Task: estimate the the RPA on formation and cohesion (on PBEsol's orbitals) result for TiVC2 [R-3m] (remark: from hcp Ti).
Answer: ACFDT-RPA formation energy -0.72 eV atom⁻¹

Task: estimate the r2SCAN result for LiCoCuSi (lithium cobalt copper silicide) [F-43m].
Answer: ΔH_f -0.21 eV atom⁻¹

Q: What does PET-OMat corrected by r²SCAN, by classical dynamics give for SmVO4 [I41/amd] (temperature: 1200)?
A: The mean linear thermal expansion coefficient from 300 to 1200 K by molecular dynamics with a DFT-corrected potential is 6.0 ×10⁻⁶ K⁻¹.

Q: What does r2SCAN give for Ca1 O4 Si1 Sr1 [P21/c]?
A: The high-frequency dielectric constant ε_∞ (r2SCAN) is 3.12.

Task: estimate the r²SCAN+U result for Cl2 I1 W1 [Ama2].
Answer: crystallographic density D_x 5.57 g/cm³

Task: estimate the r²SCAN+rVV10 result for LaCuOSe [P4/nmm].
Answer: crystallographic density D_x 6.92 g/cm³, formation energy with respect to competing phases -48 meV per atom and energy of cohesion 5.73 eV atom⁻¹

Q: What does r2SCAN give for Na2W3O10 (sodium tungsten oxide) [I4/mmm]?
A: The computed energy band gap is 0.63 eV.

Task: estimate the r²SCAN+rVV10 result for BaMgZr2S6 [P-31m].
Answer: computed energy band gap 1.87 eV

Task: estimate the r2SCAN result for GaCr4S8 (gallium chromium sulfide) [F-43m].
Answer: maximum atomic magnetic moment μ_max 2.64 Bohr magnetons, net magnetization 0.53 T, Fermi-level spin polarization magnitude 100 % and energy of the lowest non-ferromagnetic order relative to the ferromagnetic state 8 meV per magnetic atom

Task: estimate the r²SCAN+rVV10 result for Cl2 Na4 O1 [I4/mmm].
Answer: magnetic moment per atom 0.00 μB/atom

Q: What does r2SCAN give for Be1 C1 N2 [Cmc21]?
A: The average sound velocity v_m is 5.53 km/s, the highest acoustic velocity v_max over all propagation directions is 16.68 km/s, the min. single-crystal sound speed (all directions) is 1.92 km/s, the longitudinal acoustic impedance of the polycrystalline aggregate is 30.0 MRayl and the minimum lattice thermal conductivity at room temperature (Cahill model) is 1.85 W/m-K.

Q: What does r2SCAN give for CsRhF6 [R-3]?
A: The crystallographic density D_x is 4.17 g/cm³, the formation energy with respect to competing phases is -72 meV per atom and the energy of cohesion is 3.51 eV atom⁻¹.

Task: estimate the r2SCAN result for EuIr3B2 (europium iridium boride) [P6/mmm].
Answer: compression modulus 245 GPa

Task: estimate the r2SCAN result for NaMnP [Pnma].
Answer: maximum atomic magnetic moment μ_max 3.92 Bohr magnetons, net magnetization 0.00 T and energy of the lowest non-ferromagnetic order relative to the ferromagnetic state -373 meV per magnetic atom
Experimentally, NaMnP (P4/nmm) has an ordered moment of 3.63 μB (for Mn, at 15 K, by neutron diffraction).

Task: estimate the r2SCAN result for Hf2NiN (hafnium nickel nitride) [Cmcm].
Answer: magnetic moment per atom 0.00 μB/atom

Q: What does r2SCAN give for UWB4 (uranium tungsten boride) [Cmmm]?
A: The maximum atomic magnetic moment μ_max is 1.58 Bohr magnetons, the net magnetization is 0.00 T, the Fermi-level spin polarization magnitude is 0.0 % and the energy of the lowest non-ferromagnetic order relative to the ferromagnetic state is -25 meV per magnetic atom.